Dion–Jacobson RbLaTa2O7: calculated and measured properties

### Band gap
| source | value | notes |
|---|---|---|
| LAK | 3.05 eV | calculated |
| revPBE | 2.32 eV | calculated |
| GW (G0W0 from r2SCAN) | 4.39 eV | calculated |
| r2SCANh | 3.68 eV | calculated |
| DFT-PBEsol | 2.22 eV | calculated |
| DFT-HSE06 | 3.85 eV | calculated |
| DFT-r2SCAN | 2.84 eV | calculated |
| r2SCAN+rVV10 | 2.84 eV | calculated |
| HSE06@PBE | 4.11 eV | calculated |
| DFT-PBE | 2.24 eV | calculated |
| expt. | 3.88 eV | optical gap, roughly, at an unstated temperature, from a Tauc plot, on a powder |

### Lattice constant c
| source | value | notes |
|---|---|---|
| DFT-r2SCAN | 11.24 Å | calculated |
| DFT-PBEsol | 11.18 Å | calculated |
| expt. | 11.121 Å | tetragonal layered perovskite, powder, X-ray diffraction |

### Lattice constant a
| source | value | notes |
|---|---|---|
| DFT-r2SCAN | 3.881 Å | calculated |
| DFT-PBEsol | 3.874 Å | calculated |
| expt. | 3.881 Å | tetragonal layered perovskite, powder, X-ray diffraction |